Calculated properties

cadmium monosulfide (CdS) in P6₃mc, initialized in the P63mc phase / PBEsol / formation enthalpy: -0.6 eV/atom [observed: CdS (greenockite, P63mc): formation enthalpy = -161.9 kJ/mol (298.15 K)]
α-trigermanium tetranitride / mBJ / theoretical direct band gap: 3.764 eV
AlTa₃C₂ MAX phase / PBEsol / electronic DOS in a window of about ±0.4 eV centered on the Fermi energy: 0.193 states/eV per atom
PtVSi in F-43m / PBE / electronic DOS in a window of about ±0.2 eV centered on the Fermi energy: 0.810 states/eV per atom / average vF: 1.593 10⁵ m/s / spin polarization near the Fermi level: 98.54 % / maximum local spin moment: 0.984 μB
nickel monosilicide (NiSi) in P6₃/mmc, atoms initially in the NiAs-type arrangement / r²SCAN / electronic DOS in a window of about ±0.2 eV centered on the Fermi energy: 0.395 states/eV per atom
niccolite (nickel monoarsenide), +0.75% axial strain in the [11-20] direction / LDA / atomic volume: 14 A^3/atom [observed: unstrained NiAs (P63/mmc): volume = 14.07 Å³/atom (diffraction)]
NiPd₂PtGe₄ in Pm, -3% isotropic strain within the (001) plane / r²SCAN / theoretical bandgap: 0.0 eV
HfTiV4H8 in I-4, at 16 GPa / LDA / electronic DOS in a window of about ±0.4 eV centered on the Fermi energy: 0.488 states/eV per atom